DFT results

Formula  Symmetry  System  measured  Method  V/N [Å³/atom]
La<sub>2</sub>MgO<sub>6</sub>Sn  R-3, rhombohedral  -  -  GGA-PBEsol  12.8
Au<sub>4</sub>Mg<sub>3</sub>Y  P4/mmm, tetragonal  -  -  r²SCAN  19.1
In<sub>2</sub>N  R-3m, rhombohedral  -  -  HSE06+D3(BJ)  16.4
As<sub>4</sub>Ga<sub>5</sub>P  I-4m2, tetragonal  -  -  PET-MAD-S 1.6 (machine-learned potential)  22.3
TiAl3-type InPd<sub>3</sub>  I4/mmm, tetragonal  under biaxial strain of +2% in the (110) plane  -  DFT-LDA  15.5
C<sub>2</sub>Hf<sub>2</sub>Zr  R-3m, rhombohedral  -  -  r2SCAN-L  15.2
Al<sub>3</sub>CoCuNi  Amm2, orthorhombic  -  -  SG4  12.3
AlS<sub>2</sub>Se<sub>2</sub>W  Cmmm, orthorhombic  -  -  GGA-PBEsol  20.1
As<sub>2</sub>Ga<sub>5</sub>N<sub>2</sub>Sb  R3m, rhombohedral  -  -  DFT-LDA  18.6
antifluorite lithia  -  under uniaxial strain of +1% in the [001] direction  unstrained Li2O (Fm-3m): volume 8.26 Å³/atom (diffraction)  PBEsol+D3(BJ)  7.8
HfN<sub>4</sub>Nb<sub>3</sub>  Pmmm, orthorhombic  -  -  r²SCAN  10.9
Cr2In  I4/mmm  -  -  HSE  14.2
BBr<sub>2</sub>KMgO<sub>3</sub>Zn  R3, rhombohedral  -  -  mBEEF  23.1
Ge<sub>4</sub>IrNi<sub>2</sub>  R-3m, rhombohedral  -  -  HSE  15.0
M-YTaO4  C2/c  +2% uniaxial strain along [100]  unstrained YTaO4 (P2/c): volume 12.21 Å³/atom (diffraction)  GGA-PBEsol  12.2
AlCdGaSSe<sub>3</sub>  P1, triclinic  -  -  HSE12  25.4
AgKSe  P6<sub>3</sub>/mmc, hexagonal  -  AgKSe (P4/nmm): volume 25.84 Å³/atom (diffraction)  HSE  28.0
HgTe<sub>2</sub>Zn  P3m1, trigonal  -  -  Stillinger-Weber (force field)  30.9
RbNbO3  R3m  -  RbNbO3 (P-1): volume 17.27 Å³/atom (diffraction)  HSE  13.7
As<sub>2</sub>In<sub>3</sub>N  P3m1, trigonal  -  -  PET-MAD-S 1.6 (machine-learned potential)  23.7
AlAuCd<sub>2</sub>S<sub>4</sub>  I-42m, tetragonal  -  -  GGA-PBEsol  22.5
Ge4AsP3  I4mm  at 9 GPa  -  HSE  16.8
Ta4C2PS  P-6m2, No. 187  -  -  r²SCAN  13.6
Mo<sub>2</sub>SeTe<sub>3</sub>  Pm, monoclinic  -  -  r2SCAN+D3(BJ)  24.9